Computed values

| Crystal | Symmetry | Case | Functional | Remark | Result | experiment |
|---|---|---|---|---|---|---|
| Hg₃Zn₅S₅Se₃ | P3m1 | - | HSE06 | - | calculated smallest direct gap 0.761 eV; hole mass (harmonic mean over directions) 0.386 m_e | - |
| YMg₂SbO₆ | R3 | fixed YCd₂SbO₆ cell | HISS | - | calculated smallest direct gap 5.517 eV | - |
| CsVOBrCl3 | P1 | - | HSE06 | - | calculated band gap 2.2 eV | - |
| low-pressure Mg₃BN₃ | - | - | rVV10 | - | volume 13 Å³ per atom | volume = 12.46 Å³/atom (diffraction) |
| Cd₃Mg₃S₄Te₂ | P3m1 | - | PBEsol | doubtful | mean lattice thermal conductivity at 300 K 4.656 W/(m K); lattice thermal conductivity along the c axis at 300 K 3.094 W/(m K); mean lattice thermal conductivity at 300 K with a single isotope of each element 4.777 W/(m K) | - |
| Cs₄Cu₃Ag | Pmm2 | +2% biaxial (001) strain at constant perpendicular cell length | PET-OMat-S (machine-learned potential) | without LO-TO splitting | top optical phonon 168 cm⁻¹ | - |
| KTlO2 | P-3m1 | on the lattice of KInO2 | PBEsol+D3 | - | calculated band gap 1.2 eV | - |
| K₂ScInI₄Br₂ | P-1 | fixed Rb₂ScInI₄Br₂ cell | HSE06 | - | calculated band gap 3.0 eV | - |
| MgHgZn₂S₄ | I-42m | fixed MgHgZn₂Se₄ cell | r2SCAN | - | calculated band gap 1.6 eV | - |
| ZrTa₃Ga₂ | Fmm2 | - | SOGGA | - | volume 17 Å³ per atom | - |
| KRbMg₃GeP₄ | P2 | under uniaxial strain of -2.4% in the [001] direction | PET-MAD-S 1.6+D3(BJ) (machine-learned potential) | - | energy relative to the unstrained cell 1.695 meV/atom; uniaxial stress, positive in tension -0.930 GPa | - |
| BaZn₂SiGe | Imm2 | - | PET-MAD-S 1.6 (machine-learned potential) | - | shear modulus (Hill average) 32.99 GPa; Young's modulus (Hill average) 82.58 GPa; Poisson's ratio (Hill average) 0.252; longitudinal speed of sound in a polycrystal 4.139 km/s; transverse speed of sound in a polycrystal 2.385 km/s; elastic Debye temperature 285.2 K | - |
| LaRuAsO | P4/nmm | - | HISS+SOC | - | density of states within about 0.2 eV of the Fermi level 0.147 states/eV per atom | - |
| Cu₂AsTe | P-6m2 | - | PBEsol | - | resistivity at 300 K 15 μΩ cm | - |
| Co₂Fe₃ | C2/m | - | HSE06 | - | density of states within about 0.2 eV of the Fermi level 0.257 states/eV per atom; spin polarisation near the Fermi level -6.90 %; largest spin moment on one atom 3.123 μB | - |
| GaAlNP | P-4m2 | - | PBEsol | - | density of states within about 0.2 eV of the Fermi level 0.094 states/eV per atom; shear modulus (Hill average) 63.09 GPa; Young's modulus (Hill average) 161.5 GPa; elastic constant C11 212.2 GPa; elastic constant C12 62.72 GPa; elastic constant C13 95.45 GPa | - |
| Pt₂PdSi | Fmmm | - | PBEsol | - | density of states within about 0.2 eV of the Fermi level 0.247 states/eV per atom | - |
| AgMgSn | I4mm | - | r2SCAN | doubtful | density of states within about 0.2 eV of the Fermi level 0.320 states/eV per atom; mean Fermi velocity 11.28 10⁵ m/s | - |
| In2Ga2NSb3 | Cm | at 3 GPa | SG4 | - | density of states within about 0.2 eV of the Fermi level 0.114 states/eV per atom | - |
| ordered Sc₀.₅Ga₀.₅N | P4mm | fixed ScAlN₂ cell | M06-SX | - | calculated smallest direct gap 1.716 eV | - |
| Ag₄TiGeS₆ | P1 | - | HSE06 | - | density 4.524 g/cm³; mean distance to the nearest neighbour 2.319 Å; lattice constant a 6.797 Å; lattice constant b 6.826 Å; lattice constant c 6.994 Å; mean distance from Ge to its 4 nearest neighbours 2.237 Å | - |
| ordered Zr₀.₂₅Ti₀.₇₅S₂ | R-3m | external pressure of 3 GPa | HISS | - | calculated band gap 0.6 eV | - |
| Cd₂SrS₃ | Immm | - | PBEsol | - | bulk modulus 68 GPa | - |
| CuTlTe2 | I-42d | - | LDA | - | bulk modulus 49 GPa | - |
| TiGeO₄ | I-4m2 | (001) in-plane biaxial strain of -2.4% | rev-vdW-DF2 | - | calculated band gap 2.6 eV | - |
| HgZn₃SeTe₃ | P3m1 | - | r2SCAN | doubtful: the gap is so narrow that the bands may be inverted | hole mass (harmonic mean over directions) 0.168 m_e | - |
| CuZn2AlS4 | I-42m | - | r2SCAN | - | energy of formation -1.0 eV per atom | - |
| ScInSb2S6 | R3m | -1.5% biaxial strain in the (0001) plane | rVV10 | - | lowest optical phonon at the zone centre (negative if imaginary) 20.27 cm⁻¹ | - |
| AuBr₃ | P-1 | external pressure of 3 GPa | vdW-DF3-opt1 | - | volume 26 Å³ per atom | AuBr3 (P21/c) at ambient pressure: volume = 30.66 Å³/atom (diffraction) |
| Cu₂SbPS₈ | C2 | - | HSE06+D3(BJ) | - | calculated band gap 1.5 eV | - |
| Sr₃W₂O₉ | R-3m | - | HSE06 | - | calculated smallest direct gap 4.089 eV | - |
| Sr4GeSeI2 | P2/m | on the lattice of Sr4GeTeI2 | optB88-vdW | without LO-TO splitting | top optical phonon 161 cm⁻¹ | - |